crystal; symmetry; system; experiment; functional; remark; result
Ni₅CoFeMn; Pmm2; -; -; WC; -; "mean density of states in a window of roughly ±0.2 eV centred on E_F 0.774 states/eV per atom; degree of spin polarisation around E_F -21.33 %; largest local spin magnetic moment μ_spin 3.014 μ_B"
1T-HfSe2; P-3m1; -; -; rVV10; -; "Voigt–Reuss–Hill shear modulus 23.29 GPa; Young's modulus E in the Hill approximation 57.44 GPa; elastic stiffness coefficient c11 112.2 GPa; elastic stiffness coefficient c12 23.68 GPa; elastic stiffness coefficient c13 11.25 GPa"
FeVO4; Cmmm; -; FeVO4 (Cmcm): volume 11.86 Å³/atom (diffraction); PBEsol; -; V/N 9.1 A^3/atom
AlFeBi₂O₆; R3; +2% uniaxial strain along [0001]; -; SCAN; -; largest local spin magnetic moment μ_spin 4.063 μ_B
Pb4Bi2O9; P-3m1; -; -; MACE-MPA-0 (machine-learned potential); without LO-TO splitting; highest Γ-point phonon frequency 584 1/cm
HfSi₃C₄; P3m1; -; -; GFN1-xTB (tight binding); -; V/N 12.6 A^3/atom
Al₃Ga₃NAs₅; Pmm2; -; -; r2SCAN; -; calculated energy band gap 0.81 eV
β-tin Ge; -; -; Ge (diamond, Fd-3m): Debye temperature 378 K; PET-MAD-S 1.6 (machine-learned potential); -; θ_D^el 296.7 K
TiZrBa₂O₆; P4/mmm; -1.5% biaxial strain in the (110) plane, other dimensions held; -; PBE; doubtful; hole eff. mass (directional harmonic avg.) 1.333 m0
naquite (FeSi); -; at 12 GPa; "FeSi (P213) at ambient pressure: density 6.1 g/cm³; FeSi (cubic B20, P213) at ambient pressure: a = 4.484 Å (300 K, powder x-ray diffraction)"; PBE; -; "a-axis lattice constant 4.376 angstrom; calculated density 6.652 g/cc; nearest-neighbor distance averaged over all atoms 2.249 angstrom; minimum first-shell distance around Fe 2.249 angstrom; largest Fe–ligand distance in the first coordination shell 2.685 angstrom; volume change -4.750 %"
PtPb2; I4/mmm; -; -; PBE+D3(BJ); -; "nearest-neighbor distance averaged over all atoms 2.961 angstrom; a-axis lattice constant 3.403 angstrom; cell parameter along the c axis 12.51 angstrom; mean distance between the lead site and the 4 closest atoms 2.961 angstrom"
Al₃PAs₂; P3m1; -; -; PW91; -; hole eff. mass (directional harmonic avg.) 0.275 m0
Cu₄CdMg₃O₈; Pm; -; -; PBEsol; -; "calculated density 4.923 g/cc; nearest-neighbor distance averaged over all atoms 1.953 angstrom; a-axis lattice constant 5.567 angstrom; unit cell dimension b 3.253 angstrom; cell parameter along the c axis 10.75 angstrom; angle β between the conventional lattice vectors a and c 100.4 deg"
α-PbO2-type GeO₂; -; -; GeO2 (P42/mnm): volume 9.26 Å³/atom (diffraction); r²SCAN+rVV10; -; V/N 9.2 A^3/atom
Ta₃CrV₂C₆; C2/m; +2.4% biaxial strain in the (100) plane; -; PBEsol; -; calculated energy band gap 0.00 eV
Ge6SeTe5; Cm; -1% biaxial strain in the (001) plane; -; LDA; -; V/N 25.1 A^3/atom
Sn₂CuAu; P3̄m1; +1.5% uniaxial strain along [0001]; unstrained Sn2CuAu (P-3m1): a = 4.26, c = 5.269 Å (single crystal, X-ray diffraction); PBEsol; -; "a-axis lattice constant 4.208 angstrom; cell parameter along the c axis 5.329 angstrom; calculated density 10.12 g/cc; nearest-neighbor distance averaged over all atoms 2.690 angstrom; minimum first-shell distance around Sn 2.715 angstrom; largest Sn–ligand distance in the first coordination shell 2.830 angstrom"
W₆C₅; C2/m; -; -; r2SCAN; -; mean density of states in a window of roughly ±0.4 eV centred on E_F 0.325 states/eV per atom
ScBP₂; P3̄m1; +1.5% uniaxial strain along [0001]; -; PBE+D3(BJ); -; "mean density of states in a window of roughly ±0.2 eV centred on E_F 0.480 states/eV per atom; E_strain 2.557 meV/atom; uniaxial stress (tension positive) 3.726 GPa"
Ag2PbO2; C2/c; +3% biaxial strain in the (001) plane; -; vdW-DF-cx; -; "E_strain 3.592 meV/atom; mean in-plane normal stress in the tension-positive convention 1.125 GPa"
K₅NBr₂; P4/mmm; -; -; LDA; doubtful; mean density of states in a window of roughly ±0.2 eV centred on E_F 0.219 states/eV per atom
Zn₃HgCdTe₅; Cm; -; -; GLLB-SC; -; effective mass of electrons 0.07 m0
ordered HgS₀.₁₂₅Te₀.₈₇₅; Pmmm; -; -; optB88-vdW; -; calculated energy band gap 0.00 eV
BeTeO₄; I4̄; +3.6% shear strain between [100] and [001]; -; PBEsol; without LO-TO splitting; highest Γ-point phonon frequency 811 1/cm